Computed values

Formula, Space group, System, Theory, Remark, Result, lab value
InSbTe, Pnma, -, "HSE06 with spin-orbit coupling where it matters, at 300 K", -, density-of-states mass of the holes in HSE06 0.97 mₑ, -
Ba4CaMgSi8B4O28 (010), Cm, -, r2SCAN, perhaps lowered by a distortion, surface energy 1.19 J/m², -
cobalt indium oxide (Co3In2O8), C2/m, (001) facet, r2SCAN, -, surface energy 1.50 J/m², -
iron aluminum titanium oxide (FeAlTiO5), Cm, -, r2SCAN+U, -, density 4.02 g/cm³; energy above competing phases 58 meV/atom, -
Mg2Ga2Te2S3, P-3m1, -, "r2SCAN+U, scaled to measurement", -, energy of Mn²⁺'s emission from r2SCAN+U 1.74 eV, -
Mg2HgSe3, Cc, -, HSE06, -, net magnetic moment 0.00 μB per atom, -
terbium copper antimonide (TbCuSb2), P4/nmm, -, RPBE, −0.03 eV on another face, adsorption energy of H by RPBE -0.42 eV, -
lutetium scandium niobium carbide (Lu7ScNb8C16), P-1, NSP calculation, r2SCAN, -, formation energy -0.69 eV per atom, -
FeSi-type OsSi, P213, -, r2SCAN+rVV10, -, formation energy -0.37 eV per atom, "formation enthalpy = -65.2 kJ/mol, or -0.338 eV/atom (298 K)"
ordered Ca2Ge0.5Si0.5O4, F-43m, -, HSE06, -, computed band gap 4.04 eV, -
ordered CdTe0.8S0.2, I-4, -, r2SCAN+rVV10, -, volume 32.4 Å³ per atom, -
potassium copper scandium selenide (KCuSc2Se4), Cmcm, -, r2SCAN+rVV10, -, shear modulus 32 GPa; Young's modulus 80 GPa, -
IrZn16Sn15As24N8, P1, -, r2SCAN, the magnetic order is undecided, largest atomic moment 0.14 μB; magnetisation 0.01 T; size of the spin polarisation at Fermi level 15 %, -
titanium tin oxide (TiSn2O6), P4_2/mnm, -, r2SCAN+rVV10, -, bulk modulus 222 GPa, -
CdO, Fm-3m, interstitial Fe, r2SCAN, -, volume that one added Fe atom takes up 28.6 Å³; change of the cell's net moment with one Fe atom added 4.06 μB, -
ZrSiTe, P4/nmm, -, r2SCAN+rVV10, -, density 6.12 g/cm³; energy above competing phases -46 meV/atom; cohesive energy 5.35 eV/atom; states at Fermi level 0.21 per eV per atom, "density = 6.309 g/cm³ (tetragonal, X-ray density from lattice parameters)"
niobium trisulfide-I, -, -, G0W0 with spin-orbit coupling, -, computed band gap 1.10 eV, band gap = 1.0 eV (photoconduction edge)
scandium indium sulfide (ScInS3), Cmc2_1, start: r²SCAN, GW (G0W0@r2SCAN), -, computed band gap 3.13 eV, -
silver tin technetium selenide (Ag32Sn7TcSe32), Cm, -, r2SCAN+rVV10, -, volume 24.1 Å³ per atom, -
Th2Mo2C3, C2/m, -, r2SCAN, -, shear modulus 93 GPa; Young's modulus 235 GPa, -
scheelite-type zirconium germanate, -, -, TASK, -, computed excess of the least direct gap over the band gap in TASK 0.13 eV, -
scandium tungsten oxide (ScWO4), Cmmm, -, "r2SCAN+U, from the elastic constants", -, longitudinal sound speed of a polycrystal 7.14 km/s; shear sound speed of a polycrystal 3.83 km/s; Debye temperature from the elastic constants 547 K, -
BaTe2O6, Cmcm, -, r2SCAN+rVV10, -, net magnetic moment 0.00 μB per atom, -
Heusler Zr2TiAl, -, -, r2SCAN, -, net magnetic moment 0.62 μB per atom, -
ordered K0.25Na0.75Li3SiO4, I4/m, -, DD-r2SCANH, -, excess of the least direct gap over the band gap by DD-r2SCANH 0.11 eV, -
barium aluminum antimonide (Ba3AlSb3), Cmce, -, HSE06 with spin-orbit coupling, -, excess of the least direct gap over the band gap by HSE06 with spin-orbit coupling 0.00 eV; narrowing of HSE06's band gap by spin-orbit coupling 0.17 eV, -
Ca3MoO6, R-3, -, r2SCAN, -, depth of the self-trapped electron's level 1.45 eV; electron self-trapping energy 0.59 eV, -
lithium cerium chloride (Li2CeCl6), P-31m, -, HSE06, -, computed band gap 3.21 eV, -
indium nitride, F-43m, -, "the study of doping limits (r2SCAN, against HSE06's band edges)", -, n-type doping limit below the conduction-band bottom -2.44 eV; p-type doping limit above the valence-band top 0.10 eV, -
barium zinc oxide (BaZn2O3), Cmcm, -, r2SCAN, -, volume 13.4 Å³ per atom, -
titanium nitride (Ti3N2), R-3c, -, r2SCAN, -, density 5.12 g/cm³; energy above competing phases 55 meV/atom; cohesive energy 6.35 eV/atom; states at Fermi level 0.39 per eV per atom, -
cobalt zirconium chloride (CoZr6Cl15), Im-3m, -, r2SCAN+rVV10, -, density 3.58 g/cm³; energy above competing phases -66 meV/atom; cohesive energy 4.78 eV/atom, -